Computed values

- La4S2TeSeH4 in C2/m, #12, +1.5% biaxial (010) strain at constant perpendicular cell length: r2SCAN calculated lowest direct bandgap 2.374 eV
- BaAu2GeSe4 in I222, #23, lattice fixed to that of BaAu2SiSe4: r2SCAN calculated lowest direct bandgap 0.815 eV
- orthorhombic GeS in Pnma, +1.6% uniaxial strain along [001]: HSE06 calculated lowest direct bandgap 1.823 eV [expt.: unstrained GeS (Pnma): smallest direct gap 1.6 eV (single crystal, room-temperature absorption)]
- SnHgS2 in P3m1: MGGAC (remark: doubtful: the gap is so narrow that the bands may be crossed or inverted) calculated lowest direct bandgap 0.724 eV
- Cd4Be2STe5 in P3m1, #156: HSE06 calculated lowest direct bandgap 1.399 eV, hole effective mass mh* harmonically averaged over directions 0.307 m0
- AgAlS2 in R-3m, #166: TASK calculated lowest direct bandgap 3.297 eV [expt.: AgAlS2 (chalcopyrite, I-42d): band gap 3.13 eV]
- Li2TlAsI6 in R-3: MS-B86bl calculated lowest direct bandgap 2.308 eV
- Ag4S3O3 in P1, +2% biaxial strain in the (100) plane: TASK calculated lowest direct bandgap 0.349 eV
- Rb2HSeI in P21/m, #11: HISS calculated lowest direct bandgap 4.416 eV
- Mg2C3 in Pnnm, -3.6% biaxial strain in the (001) plane, other dimensions held: DSH calculated lowest direct bandgap 4.389 eV
- LaAlPAs in Cc, on the lattice of InAlPAs: r2SCAN50 calculated lowest direct bandgap 3.197 eV
- Mg3V2O8 in Cmce, #64: DSH calculated lowest direct bandgap 6.821 eV [expt.: optical gap 3.85 eV (fundamental absorption boundary, optical absorption)]
- AlIn3SbAs3 in Pm, #6: HSE06 calculated lowest direct bandgap 0.298 eV, hole effective mass mh* harmonically averaged over directions 0.097 m0
- B3PAsSb in P3m1, #156: r2SCANh calculated lowest direct bandgap 2.292 eV
- ZrS2 in R-3m, #166: GW (G0W0 from r2SCAN) calculated lowest direct bandgap 2.675 eV
- In2BAl2Sb5 in Imm2, #44: HSE06 calculated lowest direct bandgap 0.591 eV
- Cs2Li2SeTe in P4mm, #99: r2SCAN calculated lowest direct bandgap 2.735 eV
- BaAg2GeSSe3 in P1, +2% uniaxial strain along [100], other dimensions held: vdW-DF-C09 calculated lowest direct bandgap 0.814 eV
- Rb4SeTe in R-3m, #166, ε_biax = -1.2% in the (11-20) plane: DD-RSH-CAM calculated lowest direct bandgap 3.861 eV
- BeTe in P42/mnm, #136, -2% uniaxial strain parallel to [110]: HISS+SOC calculated lowest direct bandgap 2.696 eV [expt.: unstrained BeTe (zinc blende, F-43m): smallest direct gap 4.1 eV (300 K, optical reflection)]
- BSiPN4 in R3, #146, +4.5% biaxial (10-10) strain at constant perpendicular cell length: sX-LDA calculated lowest direct bandgap 5.311 eV
- HfZrSnS6 in Cm: evGW0@PBEsol calculated lowest direct bandgap 2.274 eV
- CoAsO4 in C2/m, #12, ε_biax = -2.4% in the (100) plane: rVV10 calculated lowest direct bandgap 1.348 eV
- TiPd2O6 in P-31m, #162: HSE06 calculated lowest direct bandgap 2.367 eV